LaFClI (space group R3m, No. 160), biaxial ε∥ = -1.5%, (0001) plane
functional: MGGAC
calculated electronic band gap: 3.6 eV

Rh2O3(II)-type Ga2O3, [001] axis strained uniaxially by +1%
functional: HSE
remark: without LO-TO splitting
highest phonon wavenumber at q = 0 (without LO–TO splitting): 729 cm-1
measured: unstrained Ga2O3 (β, C2/m): highest zone-centre phonon = 766.7 cm⁻¹ (298 K, Ag(10), highest Raman-active mode)

ordered Cs0.5Rb0.5BiS2 (space group C2, No. 5), shear strain of +2.4% between the [100] and [010] directions
functional: GGA-PBEsol
E_strain: 0.408 meV per atom
shearing stress: 0.157 GPa

RuPd5 (space group P-62m), -1.5% uniaxial strain along [11-20]
functional: r²SCAN
V/N: 15 Å3/atom

BaZrO3 (space group I4/mcm, No. 140), shear strain of +1.5% between the [110] and [001] directions
functional: LDA
calculated minimum direct band gap: 3.075 eV
measured: unstrained BaZrO3 (cubic perovskite, Pm-3m): smallest direct gap = 4.86 eV (UV-visible transmittance)

HfSi2C3 (space group P3m1, No. 156)
functional: GGA-PBEsol
remark: doubtful
electron effective mass m*: 0.74 m_e

orthorhombic CsPbBr3 (space group Pnma)
functional: PET-OMat-S (machine-learned potential)
remark: without LO-TO splitting
highest phonon wavenumber at q = 0 (without LO–TO splitting): 139 cm-1

Be2SnSiP4 (space group I-4), +3% biaxial strain in the (001) plane
functional: r²SCAN
E_strain: 15.91 meV per atom
average in-plane stress (tensile positive): 4.466 GPa

ordered BaCaSi0.5Ge0.5O4 (space group Pm, No. 6)
functional: GGA-PBEsol
enthalpy of formation: -2.8 eV/atom

WMo2Mn (space group F-43m, No. 216)
functional: r²SCAN
length of lattice vector a: 6.139 angstrom
theoretical density: 12.37 g/cm^3
mean nearest-neighbour (NN) spacing: 2.658 angstrom

Ag3AsS4 (space group I-42m, No. 121)
functional: DD-r2SCANH
calculated electronic band gap: 1.6 eV

In2Au3Sb5 (space group R3m, No. 160)
functional: GGA-PBEsol
remark: without LO-TO splitting
highest phonon wavenumber at q = 0 (without LO–TO splitting): 168 cm-1

In4AlGaP2As4 (space group Cm, No. 8)
functional: SevenNet-l3i5+D3(BJ) (machine-learned potential)
polycrystalline longitudinal elastic wave velocity vl: 4.471 km/s
shear sound speed (polycrystalline): 2.424 km/s
θD^el: 273.1 K

Ba2Cu2HfSe4S (space group Cm, No. 8)
functional: HISS
electron effective mass m*: 0.45 m_e

HfTa2C2 (space group Immm, No. 71)
functional: SCAN+rVV10
DOS within ~0.2 eV of EF: 0.283 states/eV per atom

ZrPt3S8 (space group P-3m1, No. 164)
functional: HSE06+D3(BJ)
bulk modulus K: 52 GPa

CaCd2ZnS4 (space group R3m, No. 160)
functional: HISS
electron effective mass m*: 0.22 m_e

Nb3Rh (space group Fm-3m, No. 225)
functional: BEEF-vdW
DOS within ~0.2 eV of EF: 0.695 states/eV per atom
average vF: 3.616 10⁵ m/s

Pd3FeZn2 (space group P4/mmm)
functional: r2SCAN+SOC
DOS within ~0.2 eV of EF: 0.467 states/eV per atom
maximum site-projected spin moment: 3.334 μ_B
largest orbital moment magnitude on any atom: 0.071 μ_B

Y6N3S2O (space group C2/m, No. 12)
functional: r²SCAN
theoretical density: 5.459 g/cm^3
mean nearest-neighbour (NN) spacing: 2.467 angstrom
length of lattice vector a: 6.200 angstrom
lattice parameter b: 10.72 angstrom
c: 6.340 angstrom
β angle of the conventional unit cell: 108.9 degrees

TaTiCN (space group Imm2, No. 44)
functional: HSE
calculated electronic band gap: 0.0 eV

TaPtAl (space group F-43m), -3.6% uniaxial strain along [110], other dimensions held
functional: r²SCAN
mean nearest-neighbour (NN) spacing: 2.564 angstrom
shortest bond length from Ta to its first coordination sphere: 2.567 angstrom
longest Ta–X distance (X = first-shell neighbor): 2.598 angstrom

Mg2BeTe3 (space group Cc, No. 9)
functional: r2SCAN-L
enthalpy of formation: -0.8 eV/atom

Cu4MnSe4 (space group I-42m, No. 121), at 4 GPa
functional: PET-OMat-S (machine-learned potential)
V/N: 19 Å3/atom

Ag2ZnIn (space group Cmmm)
functional: revTPSS
calculated electronic band gap: 0.0 eV

Co4In3Ge (space group Pmmm, No. 47)
functional: r2SCAN+rVV10
calculated electronic band gap: 0.0 eV

LaY3Fe4C4 (space group I4mm, No. 107)
functional: GGA-PBEsol
bulk modulus K: 96 GPa

CoGe (space group Pnma)
functional: PBEsol+DMFT
max. long-lived d moment (PM state): 0.205 μ_B
max. d-shell μ_inst: 1.376 μ_B
quasiparticle mass enhancement factor m*/mb: 1.424

TaNb3V2C3 (space group P3m1)
functional: OFR2
remark: doubtful: it includes the strain energy of another functional's geometry
enthalpy of formation: -0.6 eV/atom

LuHgOS (space group Cmme, No. 67)
functional: r²SCAN
DOS within ~0.2 eV of EF: 0.630 states/eV per atom

Ga2S2Te (space group Cc)
functional: r²SCAN
V/N: 26 Å3/atom

ScGaBi2S6 (space group Pm)
functional: HSE
Γ-point frequency of the computational cell's topmost phonon branch: 360.9 cm-1
ScBiS3–GaBiS3 mixing energy (P21/m endmembers as reference): 22.71 meV per atom